Calculated properties

Compound  Symmetry  Case  experiment  Theory  Remark  Result
UO2Br  Cmcm  +2.4% uniaxial strain along [100]  unstrained UO2Br (Cmcm): volume 20.63 Å³/atom (diffraction)  rVV10  -  V/N 21.5 A^3/atom
Cu₃Au₄  I4/mmm, #139  -  -  DFT-HSE06  doubtful: it relaxed to a cell whose proportions differ from the given one's by over 8%  density of states within about 0.2 eV of the Fermi energy 0.222 states/eV per atom